DFT results

cubic titanium monocarbide, +1% uniaxial strain parallel to [111] by DFT-HSE06 → calculated energy band gap 0.00 eV
Be5STe4 (space group #160) by DFT-HSE06 → formation energy per atom -0.57 eV atom⁻¹
SrPbHgO2ICl (space group #8) by DFT-r2SCAN (remark: without LO-TO splitting) → highest optical phonon frequency at Γ 567 1/cm
CsI3 (space group R-3m) by DFT-HSE06 → calculated energy band gap 2.67 eV; vs observed: CsI3 (Pnma): band gap = 1.79 eV (single crystal)
Ni2MoWGe4Si4 (space group C222) by DFT-PBEsol → formation energy per atom 0.03 eV atom⁻¹
TiNiSi4 (space group #166) by DFT (LDA) → K0 149 GPa
tetragonal germanium monophosphide by DFT-PBEsol → cell volume per atom 17.4 Å^3/atom; vs observed: GeP (C2/m): volume = 20.75 Å³/atom (90 K, diffraction)
W2Ru (space group Cmmm) by DFT-HSE06 → DOS within ~0.2 eV of EF 0.556 states/eV per atom
BaPdPbSi2 (space group #107) by rSCAN → DOS within ~0.2 eV of EF 0.369 states/eV per atom
Ti2Ni3 (space group #12) by SOGGA → cell volume per atom 12.2 Å^3/atom
Mg2SiSeS3 (space group P1) by DFT-PBEsol (remark: without LO-TO splitting) → highest optical phonon frequency at Γ 514 1/cm
GaMg2Ge (space group #160) by TM (remark: doubtful: it includes the strain energy of another functional's geometry) → formation energy per atom 0.05 eV atom⁻¹